Compound; Space group; System; Method; Remark; Result; experiment
MgCdSn2Se4 (magnesium cadmium tin selenide); Cmmm; Cl_Se center (next to 1 Cd, 1 Mg and 4 Sn), 12.5% Cl doping; PBE; -; "lattice parameter a 8.311 Å; lattice parameter b 11.92 Å; lattice parameter c 4.153 Å; average nearest-neighbor distance at the 6-coordinate dopant site 3.035 Å; relative variation of the volume per atom 2.122 %"; -
MgZn3O4 (magnesium zinc oxide); P3m1; (11-20)-oriented surface, 4.9-Å-thick slab; PET-OMAD-S (machine-learned potential); -; surface energy γ 1.19 J m-2; -
silicon; -; V_Si^× center, pure-element reservoirs, 54-atom supercell; spline MEAM (force field); -; formation energy 3.83 eV; Si (Fd-3m): vacancy formation energy 3.95 eV (single crystal, from unified metal diffusion and crystal growth defect data)
rock-salt NaCl; Fm-3m; (110) surface, 18.1 Å film; r2SCAN; -; E_vac − E_CBM 1.44 eV; NaCl (Fm-3m): electron affinity 0.5 eV
S3 Se1 W2; Cm; -; PBE+D3(BJ); -; V/N 18.0 Å^3/atom; -
intermetallic ZrTiCu2; P4/mmm; -; EAM (force field); without LO-TO splitting; highest phonon wavenumber at q = 0 (without LO–TO splitting) 251 1/cm; -
ilmenite nickel(II) titanate; R-3; (0001)-oriented surface, 13.6-Å-thick slab; PBEsol; -; "mean NN distance 1.885 Å; extent of the slab's atomic coordinates along the surface normal 11.46 Å; shortest interatomic distance 1.791 Å"; -
indium monotelluride; P6_3/mmc; -; PBE+D3(BJ); -; ΔH_f -0.27 eV per atom; InTe (I4/mcm): formation enthalpy -17.2 kcal/mol (298 K)
Cd2STe; R3m; (11-20) surface, 4.4 Å film; LDA; -; computed band gap 2.10 eV; -
InGaS2 (indium gallium sulfide); R3m; -; HSE06@PBE; -; computed band gap 1.64 eV; -
WZ gallium arsenide; -; (10-10)-oriented surface, 17.5-Å-thick slab; PBEsol; doubtful: it includes the strain energy of another functional's geometry; surface energy γ 0.59 J m-2; GaAs (F-43m): surface energy 0.76 J/m² ((110) face, fracture surface energy)
MgLu2S4 (magnesium lutetium sulfide); I4_1/amd; Sb_Mg center, sublattice concentration 1/4; PBE; doubtful; "total magnetization of the cell 0.273 μ_B; highest spin moment of any atom 0.094 μ_B"; -
zirconium titanate; P2/c; -; PBE; -; V/N 13.1 Å^3/atom; -
Ge; P-3m1; In substituting for Ge, 1 in 36; PBEsol; -; energy of substitution 0.57 eV; -
intermetallic BaFe2Al9; P6/mmm; -; PBEsol; -; "lattice parameter a 7.953 Å; lattice parameter c 3.917 Å"; a = 8.019, c = 3.935 Å (300 K, neutron powder diffraction)
β-diantimony tetroxide; -; (001)-oriented surface, 9.1-Å-thick slab; PBEsol; doubtful: the cells may differ in a second way, such as a distortion that only some of them made, so their differences needn't come from the stated change; "mean NN distance 2.016 Å; shortest interatomic distance 1.971 Å"; -